First-principles data

Formula & Symmetry & Case & Theory & Volume [Å3/atom] & expt. \\
\hline
3R-GaSe & - & +2% biaxial strain in the (0001) plane & LDA & 24.0 & unstrained GaSe (P63/mmc): volume 24.24 Å³/atom (diffraction) \\
InGaAsSb & R3m & -2% uniaxial strain along [0001] & PET-OMat-S (machine-learned potential) & 29.9 & - \\